We ran HSE06@PBE on ordered SnSe₁.₂₅S₀.₇₅ in No. 8 (ε_[100] = +0.5%, uniaxial) and found that its theoretical direct band gap is 1.039 eV.
We ran RPBE on ZrSnSe₄ in No. 82 (biaxially strained by +4.5% in the (110) plane) and found that its theoretical direct band gap is 0.727 eV.
When α-quartz SiO2 in P3121 (at 10 GPa) is calculated with GW (G0W0@PBE), the theoretical direct band gap is 9.414 eV. In the lab, SiO2 (P42/mnm) at ambient pressure shows an optical gap of 8.75 eV (single crystal, 290 K, optical absorption threshold).
We ran PBEsol on CuAlGeSe4 in I-4 (-1% biaxial strain in the (100) plane) and found that its theoretical direct band gap is 0.966 eV.
We ran WC on SrZrO₃ (strontium zirconate) in No. 221 (fixed SrRuO₃ cell) and found that its theoretical direct band gap is 3.463 eV.
We ran PBE on InGaAlP₃ in No. 156 (biaxially strained by +2% in the (0001) plane) and found that its theoretical direct band gap is 1.007 eV.
When BaSrZr₂O₆ in No. 160 (biaxially strained by +1.5% in the (0001) plane) is calculated with HSE06@PBE, the theoretical direct band gap is 5.011 eV.
We ran HSE06@PBE on ordered Ga₀.₇₅Al₀.₂₅N in No. 215 (ε_[111] = +1%, uniaxial) and found that its theoretical direct band gap is 3.317 eV. Experimentally, Ga0.75Al0.25N (alloy, P63mc) has a band gap of 3.95 eV (film, 106 nm, 300 K, spectroscopic ellipsometry).